BaAg$_{2}$SnS$_{4}$ (I222)
functional: HSE06 hybrid DFT
calculated least direct gap: 1.87 eV
calculated band gap with spin-orbit coupling: 1.32 eV
observed: band gap 1.88 eV (orthorhombic, single crystal)

Ba$_{2}$SnTe$_{3}$ (Pnma)
functional: HSE06 hybrid DFT
calculated least direct gap: 2.13 eV
calculated band gap with spin-orbit coupling: 1.89 eV

La4Ti3O12 (R-3)
functional: HSEsol
calculated least direct gap: 4.60 eV
density: 6.54 g/cm³
energy above competing phases: 8 meV/atom
observed: band gap 3.95 eV (powder, diffuse reflectance onset)

BiGaO$_{3}$ (Pcca)
functional: HSE06 hybrid DFT
calculated least direct gap: 3.18 eV
density: 7.74 g/cm³
energy above competing phases: 15 meV/atom

SnSi$_{3}$ (P$\bar{4}$m2)
functional: r2SCAN+rVV10
calculated least direct gap: 0.65 eV

Sr$_{2}$OS (P4/nmm)
functional: HSE06 hybrid DFT
calculated least direct gap: 3.75 eV

Li$_{2}$MgF$_{4}$ (P4$_{1}$22)
functional: HSE06 hybrid DFT
calculated least direct gap: 10.12 eV

MgInF$_{5}$ (C2/c)
functional: HSE06 hybrid DFT
calculated least direct gap: 7.14 eV